Computed values

Formula & Symmetry & Method & Volume per atom [Å3/atom] & experiment \\
\hline
Mg2ScSn & P4/mmm & SOGGA & 21.2 & - \\
Ga$_2$AlB$_2$As$_5$ & Cm, no. 8 & MACE-MPA-0 (machine-learned potential) & 19.4 & - \\
Cs$_2$CaCl$_2$I$_2$ & I4/mmm, no. 139 & PBEsol & 39.3 & - \\
tetragonal molybdenum dioxide & - & HSE06 & 11.3 & volume 11.02 Å³/atom (diffraction) \\